DFT results

YAlO$_3$ (yttrium orthoaluminate) [R$\bar{3}$c] (-2.4% uniaxial strain along [0001]) was studied in HSE06@PBE, where its calculated bandgap equals 6.93 eV. ordered Sc$_{0.8}$In$_{0.2}$N [R$\bar{3}$m] was studied in DFT (LDA), where its calculated bandgap equals 0.33 eV. Nb$_2$TaC$_3$ [Amm2] was studied in SevenNet-l3i5 (machine-learned potential), where its lowest optical phonon frequency at Γ (imaginary shown as negative) equals 83.79 cm-1. Within DFT-PBE, GaYP2 [P3m1] is found to have a ρ$_{calc}$ of 3.502 g/cm^3, a nearest-neighbor distance averaged over all atoms of 2.481 Å, a cell parameter a of 4.142 Å, a c lattice constant of 7.038 Å and an avg. NN distance at the P site (4 neighbors) of 2.576 Å. NbTaN [P4/nmm] (+1.6% uniaxial strain along [110]) was studied in DFT-PBEsol, where its volume equals 13.0 A^3/atom. ordered Zr$_{0.25}$Hf$_{0.75}$O$_2$ [Cm] was studied in PW91 (remark: doubtful), where its harmonic mean of the directional hole effective masses equals 1.118 mₑ. TiZr2TaSe8 [C2/m] (+1.5% biaxial strain in the (100) plane) was studied in GFN1-xTB (tight binding) (remark: doubtful: it relaxed to a cell whose proportions differ from the given one's by over 8%), where its average DOS within approximately ±0.4 eV of the Fermi level equals 0.766 states/eV per atom, its strain energy equals 3.165 meV per atom and its ⟨σ$_∥$⟩ (tension positive) equals 1.438 GPa. Within DFT-r2SCAN, NiPd$_5$Ge$_3$ [Amm2] (-2.4% biaxial strain in the (001) plane) is found to have a cell parameter a of 3.444 Å, a lattice parameter b of 11.17 Å, a c lattice constant of 6.697 Å, a ρ$_{calc}$ of 10.43 g/cm^3, a nearest-neighbor distance averaged over all atoms of 2.445 Å and a smallest first-neighbour distance of nickel of 2.378 Å. SrSi2 [P4132] (-4.5% biaxial strain in the (111) plane, other dimensions held) was studied in DFT-PBEsol, where its lowest optical phonon frequency at Γ (imaginary shown as negative) equals 65.59 cm-1. CoTaZrSi$_2$ [I$\bar{4}$m2] (-3% biaxial strain in the (001) plane, other dimensions held) was studied in DFT-PBE, where its nearest-neighbor distance averaged over all atoms equals 2.465 Å, its smallest first-neighbour distance of cobalt equals 2.457 Å and its maximum first-shell bond length around cobalt equals 2.614 Å. Al2SbBi [R3m] was studied in DFT-r2SCAN, where its calculated bandgap equals 0.90 eV. SnNi$_2$ [P6$_3$/mmc] was studied in DFT-r2SCAN, where its volume equals 13.6 A^3/atom. wurtzite tin carbide was studied in DFT-PBEsol, where its calculated bandgap equals 0.77 eV. Within DFT-PBE, K3Mo2Cl9 [P63/mmc] (+3.6% biaxial strain in the (0001) plane, other dimensions held) is found to have a total magnetic moment per atom of 0.29 μB per atom. Within PET-MAD-S 1.6+D3(BJ) (machine-learned potential), Zr$_2$HfS$_3$Se$_3$ [P3m1] (-1.5% uniaxial strain along [11-20]) is found to have a strain energy of 2.103 meV per atom and a σ (uniaxial, tension positive) of -1.880 GPa. ordered AlSe$_{0.5}$S$_{0.5}$ [P3m1] (on the lattice of Ga2SeS) was studied in HSE06@PBE, where its calculated bandgap equals 1.81 eV. Ge2SeTe [Cm] (-1% biaxial strain in the (010) plane) was studied in DFT-r2SCAN, where its electron effective mass equals 0.22 mₑ. A nanosheet of B$_2$PN (+1.5% biaxial strain in its plane) was studied in GFN1-xTB (tight binding), where its lowest optical phonon frequency at Γ (imaginary shown as negative) equals -127.7 cm-1. A nanosheet of MoSSe was studied in DFT-PBEsol, where its formation enthalpy equals -0.84 eV/atom. WSSe [P$\bar{6}$m2] (+1% biaxial strain in the (0001) plane) was studied in DFT-HSE06, where its calculated bandgap equals 1.13 eV. In experiments on WSSe (P3m1), the optical gap is 1.9 eV (film, 1 layer, 0 K, photoluminescence). CaGaGeH [P3m1] was studied in PET-OMAD-S (machine-learned potential), where its lowest optical phonon frequency at Γ (imaginary shown as negative) equals 143.3 cm-1. V$_3$TaC$_4$ [P$\bar{6}$m2] was studied in DFT (LDA) (remark: doubtful), where its average DOS within approximately ±0.2 eV of the Fermi level equals 0.613 states/eV per atom. Within PET-OMat-S (machine-learned potential), Sc$_2$YN$_3$ [C2/m] (-0.5% biaxial strain in the (100) plane) is found to have a volume of 12.5 A^3/atom. SrI2 [Fm-3m] (-1.5% biaxial strain in the (001) plane) was studied in HSE06@PBE, where its calculated direct gap E$_g$,dir equals 3.935 eV. Within r²SCAN+rVV10, MgGeO$_2$ [P4/nmm] is found to have a formation enthalpy of -1.80 eV/atom. MnZnSeTe [R$\bar{3}$m] (spins ferromagnetic) was studied in DFT-r2SCAN, where its average DOS within approximately ±0.4 eV of the Fermi level equals 0.339 states/eV per atom, its degree of spin polarisation around E$_F$ equals -9.37 % and its maximum spin magnetic moment on a single atom equals 4.267 Bohr magnetons. Within DFT-PBEsol, TiTaCN [R3m] is found to have an average DOS within approximately ±0.2 eV of the Fermi level of 0.327 states/eV per atom and a mean carrier speed at the Fermi energy of 6.811 10⁵ m/s. Within DFT-HSE06, ZnCd$_2$MgS$_4$ [Pmmm] (at 9 GPa) is found to have a calculated bandgap of 1.22 eV. PtCoSi2 [P21/m] was studied in DFT-PBE, where its average DOS within approximately ±0.2 eV of the Fermi level equals 0.196 states/eV per atom. Ti$_3$WO$_8$ [C222] (+3% biaxial strain in the (010) plane) was studied in PW91 (remark: doubtful: the average over energy may be far from the value at the Fermi level itself, and can even change the other way), where its average DOS within approximately ±0.4 eV of the Fermi level equals 0.478 states/eV per atom and its degree of spin polarisation around E$_F$ equals 30.38 %. Within DFT-PBE, Rh$_3$Mo$_2$ [P$\bar{3}$m1] (at 10 GPa) is found to have an average DOS within approximately ±0.2 eV of the Fermi level of 1.224 states/eV per atom. Within DFT-PBE, PbTiTa2Se8 [Cm] (remark: doubtful: so small a gap may close between the k-points) is found to have a calculated bandgap of 0.07 eV.